According to DFT-r2SCAN, δ-BiB3O6 has a bulk modulus of 149 GPa. When BiB3O6 (C2) is measured, the bulk modulus is 38 GPa (high-pressure powder XRD).
According to r2SCAN+rVV10, RbIr4GaAl2Ge [P4/nmm, No. 129] has a bulk modulus of 48 GPa.